First-principles data

InAs (indium arsenide) (P63/mmc) by DFT (PBEsol) → mean atomic volume 22.9 A^3/atom [lab value: InAs (F-43m): volume = 27.79 Å³/atom (diffraction)]
Cd3F8Sr (Pm-3m), pressurized to 2 GPa by PET-OMat-S (machine-learned potential) → mean atomic volume 14.2 A^3/atom
willemite-II silicon nitride by DFT (r2SCAN) → mean atomic volume 9.6 A^3/atom [lab value: Si3N4 (P63/m): volume = 10.39 Å³/atom (150 K, diffraction)]
wurtzite indium nitride (P63mc) by DFT (PBE) → mean atomic volume 16.5 A^3/atom [lab value: volume = 15.39 Å³/atom (diffraction)]
NiSi3Y (Cmmm) by PET-OMat-S (machine-learned potential) → mean atomic volume 16.4 A^3/atom [lab value: NiSi3Y (Amm2): volume = 16.59 Å³/atom (diffraction)]
ordered Ge0.25Si0.75 (R3m), under biaxial strain of +1.2% in the (0001) plane by DFT (PBEsol) → mean atomic volume 21.2 A^3/atom
AlBi2Cl2Pd3 (I-4m2) by r2SCAN+rVV10 → mean atomic volume 21.8 A^3/atom
ZrOS (P213) by PET-OMAD-S (machine-learned potential) → mean atomic volume 15.2 A^3/atom [lab value: volume = 15.40 Å³/atom (diffraction)]